Calculated properties

HgMg₂Zn₂STe₄ (No. 1) by DFT-r2SCAN → density 5.191 g/cm³, mean distance to the nearest neighbour 2.562 Å, lattice constant a 7.556 Å, lattice constant b 7.586 Å, lattice constant c 11.55 Å, mean distance from the Mg site to its 4 nearest neighbours 2.691 Å
CaBi2TiO6 (R3), at 8 GPa by DFT-HSE06 → calculated smallest direct gap 4.119 eV, median energy of the optical transitions 7.710 eV
CrRuP (No. 62), at 2.5 GPa by DFT-r2SCAN → net moment 0.00 μB per atom
Bi₂O₂Te (No. 139), +4.5% shear strain between [100] and [001] by r²SCAN-L → energy relative to the unstrained cell 2.950 meV/atom, shear stress 1.100 GPa
IrBiO₄ (No. 15) by BEEF-vdW → calculated band gap 0.00 eV
Cd3Hg2Se3TeS (Cm) by DFT-r2SCAN → volume 29.6 Å³ per atom
Sn2WMoSe8 (P3m1) by DFT-HSE06 → density of states within about 0.4 eV of the Fermi level 0.155 states/eV per atom
Cs₃RhClF₅ (No. 8) by DFT-PBEsol → lowest optical phonon at the zone centre (negative if imaginary) 31.28 cm⁻¹, mean electronic relative permittivity 2.308, long-wavelength refractive index (mean over directions) 1.519
WAlO4 (C2/m), +3% biaxial strain in the (100) plane by DFT-HSE06 → calculated band gap 2.21 eV
Al₇Sb₅As₂ (No. 160), +2% biaxial strain in the (0001) plane by DFT-r2SCAN → volume 28.4 Å³ per atom
C₆H₄F₈N₂O₆ (No. 2) by HSE06+D3 → volume 10.8 Å³ per atom [experiment: volume 11.69 Å³/atom (293 K, diffraction)]
BaHfAsPO₈ (No. 8) by DFT-HSE06 (remark: doubtful) → hole mass (harmonic mean over directions) 3.871 m_e
PtCu5In4 (P3m1) by DFT-PBEsol → energy of formation 0.21 eV per atom
Cu2ZnO3 (P-3m1) by DFT (LDA) → density of states within about 0.2 eV of the Fermi level 0.673 states/eV per atom
MnAu₂Ag₆ (No. 2), -2% uniaxial strain along [100] by v2-sregTM → calculated band gap 0.00 eV
KAlSe2 (I-42d), at 6 GPa by DFT-HSE06 → volume 24.3 Å³ per atom